Simulation summary

We ran r2SCAN+rVV10 on tetragonal AlMg2AgSe4 (I-42m, #121) and found that its volume is 25.2 Å³/atom.
We ran r2SCAN+U on Ni4O(PO4)2 (P21/c) and found that its volume is 10.4 Å³/atom.
We ran PBEsol+DMFT at 600 K with a fixed double counting, paramagnetic on cubic AlFe4Mg (F-43m, #216) (double counting: fixed, bands: pbesol, kelvin: 600) and found that its paramagnet's gap by DMFT is 0.0 eV, its mass enhancement by DMFT is 3.59, its electronic heat capacity coefficient γ by DMFT, per formula unit is 180.4 mJ/(mol K²), its paramagnet's largest lasting local moment along one axis by DMFT is 1.48 μB and its largest instantaneous local moment along one axis by DMFT is 2.21 μB.
We ran r²SCAN on calcite-type AlBO3 (R-3c) and found that its electronic permittivity by r2SCAN is 3.04.
We ran r²SCAN on the tetragonal SnIn2CaN4 (100) surface (I-42m, #121) and found that its surface energy is 1.11 J/m2.
When cubic ReLaBa2O6 (Fm-3m, #225) is calculated with r²SCAN, the shear modulus is 42 GPa and the Young's modulus is 115 GPa.
We ran r2SCAN+rVV10 on the tetragonal HgCuTe2 (213) surface (I-42d, #122) and found that its surface energy is 0.45 J/m2.
When the Heusler AlTiFe2 (311) surface is calculated with r²SCAN, the surface energy is 2.19 J/m2.
When tetragonal Ni3Fe7 (P4/mmm, #123) is calculated with r²SCAN, the largest atomic moment is 2.93 μB, the magnetisation is 2.17 T, the size of the spin polarisation at Fermi level is 62 % and the lead of parallel spins over the best other order is 27 meV per magnetic atom. When Fe0.7Ni0.3 (alloy, fcc, Fm-3m) is measured, the saturation moment per atom is 1.16 μB (powder, 5 K, 5 μm single-crystal particles, magnetization curve extrapolation).
When NiGeO2 (Pnma) is calculated with HSE06+D3 (remark: relaxed again to a c axis 17% shorter than its try's), the bulk modulus is 48 GPa, the shear modulus in HSE06 is 32 GPa and the Young's modulus in HSE06 is 80 GPa.
When K2LiFeO3 (Cmme) is calculated with r²SCAN, the largest atomic moment is 3.50 μB, the magnetisation is 0.00 T and the lead of parallel spins over the best other order is -257 meV per magnetic atom.
When orthorhombic CoErSi (Pnma, #62) is calculated with r²SCAN (remark: 4f moments left out), the largest atomic moment is 0.96 μB, the magnetisation is 0.00 T, the size of the spin polarisation at Fermi level is 0.00 % and the lead of parallel spins over the best other order is -27 meV per magnetic atom.
We ran r2SCAN+rVV10 on the (120) surface of K2Ag2SnSe4 (P2/c) and found that its surface energy is 0.43 J/m2.
We ran r²SCAN on orthorhombic Ni4ZnO6 (Cmcm, #63) and found that its formation energy is -1.16 eV/atom.
We ran DD-RSH-CAM with spin-orbit coupling on orthorhombic Ag3PS4 (Pmn21, #31) and found that its computed excess of the least direct gap over the band gap by DD-RSH-CAM is 0.00 eV.
When triclinic Ba2Te3 (P-1, #2) is calculated with HSE, the computed least direct gap is 1.45 eV.
We ran r²SCAN on YZr3N4 (Cmmm) and found that its bulk modulus is 239 GPa.
When monoclinic KC6O3NH4 (P21/c, #14) is calculated with HSE06+D3, the computed band gap is 3.77 eV.
When orthorhombic Ni2MgP4 (Fddd, #70) is calculated with r²SCAN, the density is 4.05 g/cm³, the energy above competing phases is 188 meV/atom, the cohesive energy is 3.86 eV/atom and the states at Fermi level is 0.48 per eV per atom.
We ran r²SCAN on beta-Ga2O3 and found that its shear modulus is 79.5 GPa and its Young's modulus is 208 GPa. In experiments on Ga2O3 (C2/m), the shear modulus is 79.9 GPa (single crystal, resonant ultrasound spectroscopy) and the Young's modulus is 261 GPa (β, single crystal, thin suspended crystal, nanomechanical resonator).
We ran derived from DFT (r2SCAN) on monoclinic Sb2S3O10 (C2/c, #15) and found that its band gap of the r2SCAN run from which G0W0 starts is 4.12 eV.
When rhombohedral ZnNa2K2P2 (R-3m, #166) is calculated with AFQMC on the volume (with the RPA's size correction), the bulk modulus by AFQMC is 19.9 GPa, the volume by AFQMC is 29.44 Å³ per atom and the correction by AFQMC to the volume is -0.2 %.
When the trigonal Al2Co3Fe (01-12) surface (P-3m1, #164) is calculated with r²SCAN, the work function is 4.80 eV.
When fluorite-type Ga2Pt (Fm-3m, #225) is calculated with r²SCAN, the density is 10.63 g/cm³, the energy above competing phases is -44 meV/atom, the cohesive energy is 4.42 eV/atom and the states at Fermi level is 0.36 per eV per atom.
We ran r2SCAN+rVV10 on LiMn3S6 (P-3m1) and found that its density is 3.53 g/cm³, its energy above competing phases is 27 meV/atom, its cohesive energy is 3.97 eV/atom and its states at Fermi level is 0.24 per eV per atom.
When ZnCr2O4 (Fd-3m) is calculated with r²SCAN, the largest atomic moment is 2.40 μB, the magnetisation is 0.00 T and the lead of parallel spins over the best other order is -38 meV per magnetic atom.
We ran r²SCAN on the tetragonal OsCuBa2O6 (101) surface (I4/mmm, #139) and found that its surface energy is 0.61 J/m2.
When orthorhombic VTaO4 (Cmmm, #65) is calculated with HSE, the net magnetic moment is 0.00 μB/atom.
When CaAg2Cd9 (I41/amd) is calculated with r²SCAN, the volume is 21.9 Å³/atom.
When quadruple perovskite Fe4Cu3YO12 (Im-3, #204) is calculated with r²SCAN, the net magnetic moment is 0.70 μB/atom.
We ran r2SCAN+U+rVV10 on NaMn5Cl12 (C2/m) and found that its formation energy is -1.59 eV/atom.
When trigonal FeRbIO6 (P312, #149) is calculated with r2SCAN+U, the bulk modulus is 52 GPa.